Simulation summary

Experiment gives undoped ZnGa2Se4 (defective stannite, I-42m) a band gap of 2.32 eV (single crystal, 298 K, optical absorption). Within PBEsol, Ge incorporated on the Ga sublattice in tetragonal ZnGa2Se4 [P-42m] (substituted fraction x = 1/8) is found to have a calculated maximum gap around the Fermi energy of 0.668 eV and a calculated energy of the lowest unoccupied state relative to the highest occupied state of 0.000 eV.
Ti incorporated on the Zr sublattice in monoclinic ZrTe3 [P2_1/m] (substituted fraction x = 1/8) was studied in vdW-DF2, where its average DOS within approximately ±0.4 eV of the Fermi level equals 0.314 states/eV per atom.
TiAl3-type Pd3In was studied in r²SCAN (remark: doubtful: the average over energy may be far from the value at the Fermi level itself, and can even change the other way), where its average DOS within approximately ±0.4 eV of the Fermi level equals 0.482 states/eV per atom.
Within PET-OMat-S+D3(BJ) (machine-learned potential), monoclinic InGa7Al2As2Sb8 [Pm] is found to have a longitudinal sound velocity v_l (polycrystalline) of 4.097 km s⁻¹, a transverse acoustic velocity v_T in polycrystalline form of 2.297 km s⁻¹ and a Debye temperature from elastic constants of 249.8 K.
monoclinic Ga3Al3P2As4 [Pm] was studied in LDA, where its calculated maximum gap around the Fermi energy equals 1.249 eV and its calculated energy of the lowest unoccupied state relative to the highest occupied state equals 1.249 eV.
Within MACE-MPA-0 (machine-learned potential), tetragonal Ca3Pd2 [P4/mbm] is found to have a lowest optical-branch frequency at the BZ center (negative for an imaginary mode) of 62.15 cm⁻¹.
Within MACE-MPA-0 (machine-learned potential), neutral C in an interstitial position in tetragonal Au9Ag2Sn [P4/mmm] (24-atom cell, μ_i = μ_i(pure element)) is found to have an energy of formation of 3.98 eV.
the tetragonal GdTe2(100) surface [P4/nmm] (film 8.8 angstroms in thickness) was studied in PBEsol, where its magnetic moment per atom equals 2.33 μB per atom.
Within r2SCAN-L, neutral H in an interstitial position in tetragonal YGa2Sb [P4/mmm] (supercell of 32 atoms) is found to have an average DOS within approximately ±0.4 eV of the Fermi level of 0.364 states/eV per atom.
the orthorhombic Ba4AsSe2(010) surface [Cmcm] (film 15.1 angstroms in thickness) was studied in PBEsol, where its specific surface energy equals 0.50 J/m2.
Within PBEsol, Mg incorporated on the Ni sublattice in orthorhombic LaNiO3 [Imma] (substituted fraction x = 1/8) is found to have an average DOS within approximately ±0.4 eV of the Fermi level of 0.311 states/eV per atom, a spin polarisation of the electronic states near the Fermi level of -5.93 % and a largest on-site spin moment of 0.175 Bohr magnetons.
Within mBJ, Al2PN [Cm] is found to have a calculated maximum gap around the Fermi energy of 3.065 eV and a calculated energy of the lowest unoccupied state relative to the highest occupied state of 3.065 eV.